Computed values

DFT (r2SCAN) run on AgAl2Y (space group R-3m) finished: energy width of the hyperbolic regime = 0.00 eV, CIELAB chroma = 3, color coordinate L* = 78, a* = -1, colour coordinate b* = -3, smallest eigenvalue of the plasma frequency tensor = 2.79 eV
DFT (r2SCAN) run on MgN4Ta2 (space group Cmcm) finished: shear modulus G = 93 GPa, Young's modulus = 245 GPa
r2SCAN+rVV10 run on Pd2Au3In3 (space group Pbam) finished: calculated density = 13.41 g/cm3, formation energy with respect to competing phases = 21 meV per atom, E_coh per atom = 3.89 eV/atom, electronic density of states at the Fermi level N(EF) = 0.29 per eV per atom
linear response in r2SCAN run on Pt2ScSi (space group Pnma) finished: r2SCAN electron-phonon coupling strength = 0.352
DFT (r2SCAN) run on C2CrSc (space group Pmmn) finished: ω_max(Γ) without LO-TO splitting = 1001 cm⁻¹, lowest optical phonon frequency = 158 cm⁻¹, rms vibrational wavenumber = 472 cm⁻¹
DFT-PBEsol run on CaO4Rh2 (space group Pnma), temperature: 300, grain: 20 finished: κL along the c axis at 300 K from the phonon BTE with PBEsol = 7.07 W/(m·K)
DFT (r2SCAN) run on B6Co2Pr5 (space group R-3m) finished: volume per atom = 17 Å3/atom [observed: volume 16.35 Å³/atom (diffraction)]
DFT (r2SCAN) run on Hf2O (space group P-31m) finished: ΔHf = -1.9 eV/atom
AMSET without the carriers' screening of phonons (r2SCAN's bands fitted to HSE06's, with spin-orbit coupling) run on CsLaTe3Zn (space group Cmcm) finished: relative contribution of polar optical phonons to hole scattering in the pure crystal at 600 K = 98 %, AMSET p-type PF_best/PF_worst at 600 K and the optimal doping for the best axis = 6.4, peak thermoelectric power factor (PF) for holes along the most favorable axis calculated with AMSET at 600 K = 6.4 μW/(cm K²), electrical conductivity σ computed with AMSET for 10¹⁹ cm⁻³ hole doping at 600 K = 8 S/cm, AMSET-calculated mobility at 600 K for a hole concentration of 10¹⁹ cm⁻³ = 5 cm²/Vs
r2SCAN+rVV10 run on As3GeSe6 (space group R3), (01-18) slab finished: γ_surf = 0.2 J m-2
rev-vdW-DF2 run on Ti2Ge (space group P-62m) finished: calculated density = 5.78 g/cm3, formation energy with respect to competing phases = 0 meV per atom, electronic density of states at the Fermi level N(EF) = 0.60 per eV per atom
hybrid DFT (HSE06) run on Li4O12Ti5 (space group C2/c) finished: ΔHf = -3.0 eV/atom